Computed values

* hcp Co [P63/mmc], under biaxial strain of +1.6% in the (0001) plane: r2SCAN meta-GGA near-Fermi-level density of states (DOS, window half-width ≈ 0.2 eV) 0.778 states/eV per atom, mean carrier speed at the Fermi energy 3.565 10⁵ m/s, spin polarization around the Fermi energy -67.05 %, largest atomic spin magnetic moment 1.902 μ_B, mean in-plane normal stress in the tension-positive convention 7.319 GPa; vs experiment: unstrained Co (P63/mmc): ordered moment 1.72 μB (for Co, 0 K, neutron diffraction)
* Be2Ge [Fm-3m]: DFT (PBEsol) calculated bandgap 0.00 eV
* CsCl-type RuSi [Pm-3m]: DFT (PBEsol) average volume per atom 12.4 Å^3/atom
* LiFeAl10O17 [R3m]: r2SCAN meta-GGA net magnetic moment μ 0.17 μB per atom
* Pb2Mn2PAs [Pmm2]: MACE-MPA-0 (machine-learned potential) (remark: doubtful: it relaxed to a cell whose proportions differ from the given one's by over 8%) heat of formation -0.11 eV/atom
* ordered AlP0.5As0.5 [R3m]: DFT-LDA heat of formation -0.53 eV/atom
* PbSiCl6 [P312]: PBEsol+SOC (remark: doubtful: it includes the strain energy of another functional's geometry) heat of formation -1.09 eV/atom
* β-Ta [P42/mnm], under biaxial strain of +0.5% in the (001) plane: SevenNet-0 (machine-learned potential) total energy per atom referenced to zero strain 0.547 meV per atom, mean in-plane normal stress in the tension-positive convention 0.894 GPa
* Hg3SSe2 [P-3m1]: r2SCAN+D4 (remark: doubtful) near-Fermi-level density of states (DOS, window half-width ≈ 0.2 eV) 0.437 states/eV per atom
* Ga2InN3 [P3m1]: DFT (PBEsol) average volume per atom 12.7 Å^3/atom
* Sn4AlInN2 [P-6m2]: DFT (PBEsol) lattice parameter a 3.252 Å, length of lattice vector c 16.88 Å, density 6.923 g/cm3, average nearest-neighbor distance 2.584 Å
* ZrCrCSi [R3m], at 6 GPa: DFT (PBE) lattice parameter a 3.106 Å, length of lattice vector c 18.72 Å, density 5.841 g/cm3, average nearest-neighbor distance 2.192 Å, mean Zr-site bond distance (CN = 3) 2.256 Å
* cubic CrKRb2F6: DFT (PBEsol) net magnetic moment μ 0.30 μB per atom
* CuW2Ti2 [Cm], uniaxial [010] strain of -1%: DFT-LDA calculated bandgap 0.00 eV
* TlZnScC2 [P-4m2]: DFT-LDA average volume per atom 15.8 Å^3/atom
* R8 Ge, under biaxial strain of +2% in the (0001) plane: Tersoff (force field) total energy per atom referenced to zero strain 33.51 meV per atom, mean in-plane normal stress in the tension-positive convention 5.378 GPa
* AlCu2Ag [F-43m], lattice fixed to that of AgCu2Sn: r2SCAN+rVV10 near-Fermi-level density of states (DOS, window half-width ≈ 0.2 eV) 0.281 states/eV per atom, mean carrier speed at the Fermi energy 12.46 10⁵ m/s
* ordered Si1.5Ge0.5C [P3m1], at a pressure of 3 GPa: DFT-LDA near-Fermi-level density of states (DOS, window half-width ≈ 0.4 eV) 0.205 states/eV per atom
* Sr3SnTi2O9 [P4/mmm]: PBE+U average volume per atom 13.0 Å^3/atom
* SnGeBi4Se8, 2D sheet, -1.2% in-plane biaxial strain: SCAN (remark: doubtful) ionisation energy 5.81 eV
* CSi7 [R3]: DFT (PBE) (remark: doubtful) near-Fermi-level density of states (DOS, window half-width ≈ 0.2 eV) 0.127 states/eV per atom
* Sr2AsH [P4/mmm], -3% biaxial strain in the (001) plane: DFT (PBE) lattice parameter a 4.943 Å, length of lattice vector c 4.143 Å, density 4.120 g/cm3, average nearest-neighbor distance 2.660 Å, shortest center-to-vertex distance in the As coordination polyhedron 3.225 Å, distance from arsenic to the furthest atom in its first coordination sphere 3.225 Å
* Pb3S2Se [P-3m1]: r2SCAN meta-GGA elastic modulus C33 81.66 GPa, elastic modulus C44 46.05 GPa, ν_VRH 0.264, longitudinal wave speed cL in a polycrystal 3.557 km/s, vt (polycrystal) 2.014 km/s, Debye temperature (elastic) 220.7 K
* rhombohedral GeSb2Te4: DFT-LDA heat of formation 0.00 eV/atom; vs experiment: formation enthalpy -79.14 kJ/mol (layered tetradymite-like, 298 K, silver-saturated, extrapolated from 455-505 K, EMF of galvanic cells)
* rutile TiO2: r2SCAN meta-GGA average volume per atom 10.4 Å^3/atom; vs experiment: volume 10.39 Å³/atom (diffraction)
* PbI2, 2D sheet: DFT (PBE) ionisation energy 6.28 eV
* RuSi2 [Fm-3m]: WC near-Fermi-level density of states (DOS, window half-width ≈ 0.2 eV) 0.738 states/eV per atom, mean carrier speed at the Fermi energy 5.738 10⁵ m/s
* MoSeTe [R3m]: DFT (PBE) (remark: doubtful: it includes the strain energy of another functional's geometry) heat of formation -0.38 eV/atom
* Na3SbO4 [I-43m]: MACE-MPA-0 (machine-learned potential) average volume per atom 14.7 Å^3/atom; vs experiment: Na3SbO4 (P2/c): volume 12.21 Å³/atom (diffraction)
* GaBiN2 [R-3m]: MACE-MPA-0 (machine-learned potential) softest optical mode frequency at q = 0 (negative if unstable) -190.2 cm^-1
* PtSnS4, 2D sheet, +1% in-plane biaxial strain: PET-OMat-S+D3(BJ) (machine-learned potential) total energy per atom referenced to zero strain 2.277 meV per atom, average in-plane stress (tensile positive) 0.960 N/m
* VMnCa2O6 [P4/mmm]: DFT (PBEsol) (remark: doubtful: it includes the strain energy of another functional's geometry) heat of formation -2.61 eV/atom